Computed values

- monoclinic ZrY₅P₆ (#12): r2SCAN volume per atom 22.0 A^3/atom
- rhombohedral InSbO₃ (#148): r²SCAN+rVV10 volume per atom 16.6 A^3/atom
- tetragonal K₂Fr₂OI₂ (#139): r²SCAN+rVV10 volume per atom 40.2 A^3/atom
- monoclinic Al₃GaLa₃ (#12): r2SCAN volume per atom 26.8 A^3/atom
- monoclinic Bi₂RaF₈ (#12): r2SCAN volume per atom 15.6 A^3/atom
- triclinic RbSbSe₂ (#2): r²SCAN+rVV10 volume per atom 32.5 A^3/atom
- trigonal LiKIBr (#156): r²SCAN+rVV10 volume per atom 34.9 A^3/atom
- Al3TiN4 (Pm-3m): r2SCAN volume per atom 8.7 A^3/atom
- cubic Al₇Pt₃ (#229): r2SCAN volume per atom 16.7 A^3/atom
- orthorhombic Au₂PdBa₅O (#36): r2SCAN volume per atom 34.8 A^3/atom
- monoclinic C₁₀H₈Cl₂N₂O₂ (#9): r²SCAN+rVV10 volume per atom 10.4 A^3/atom [experimental value: volume = 10.69 Å³/atom (93 K, diffraction)]
- tetragonal Nb₅Ta₄ (#139): r2SCAN volume per atom 18.0 A^3/atom